According to HSE06@PBE, ordered Cd0.5Zn0.5S0.5Se0.5 (Pmm2, orthorhombic) (pressurized to 1 GPa) has a theoretical band gap Eg of 2.0 eV. When Cd0.5Zn0.5S0.5Se0.5 (wurtzite, P63mc) is measured, the band gap is 2.43 eV (film, 300 K, optical transmission).
At the DFT-PBEsol level, TaNbCo6 (P-6m2) (+1.2% uniaxial strain along [0001]) shows a cell volume per atom of 12 Å³/atom.
At the DFT-PBE level, WVO4 (I-4m2) (on the lattice of TiVO4) shows a theoretical band gap Eg of 0.0 eV.
At the DFT (LDA) level, SnTiSSe3 (P3m1, trigonal) shows a theoretical band gap Eg of 0.0 eV.
According to MACE-MPA-0 (machine-learned potential), H2CdSiO4 (Pm, monoclinic) has a formation energy per atom of -1.7 eV per atom.
At the DFT-HSE06 level, Mg3CdZn4O8 (Pm) (+4.5% shear strain between [001] and [010]) shows a theoretical band gap Eg of 2.8 eV.
At the DFT-PBE level, CSi5 (Imm2, orthorhombic) shows a formation energy per atom of 0.1 eV per atom.
At the DFT-PBE level, Co3Fe4Mn (Pm, monoclinic) shows a near-Fermi-level density of states (DOS, window half-width ≈ 0.2 eV) of 0.860 states/eV per atom, a spin polarization near the Fermi level of 2.79 % and a maximum spin magnetic moment on a single atom of 2.594 μB.
At the revPBE level, a 2D form of Sb2Te3 shows a theoretical minimum direct band gap of 0.930 eV.
At the DFT-PBEsol level, CuRh (Cmmm, orthorhombic) shows a volumetric mass density of 10.69 g cm⁻³, an average nearest-neighbor distance ⟨dNN⟩ of 2.550 angstrom, a lattice parameter along the a axis of 2.672 angstrom, a unit cell dimension b of 4.455 angstrom, a c-axis length of 4.343 angstrom and an average nearest-neighbor distance at the 14-coordinate Rh site of 2.741 angstrom.
According to DFT-PBE, ordered In0.5Al0.5Sb0.5As0.5 (Pmm2, orthorhombic) (fixed InGaSbAs cell) has a bulk modulus of 47 GPa.
At the HSEsol level, ordered Cd0.5Hg0.5S0.5Se0.5 (R3m, rhombohedral) (+2.4% axial strain along [0001] at fixed cross-section) shows a theoretical band gap Eg of 0.6 eV.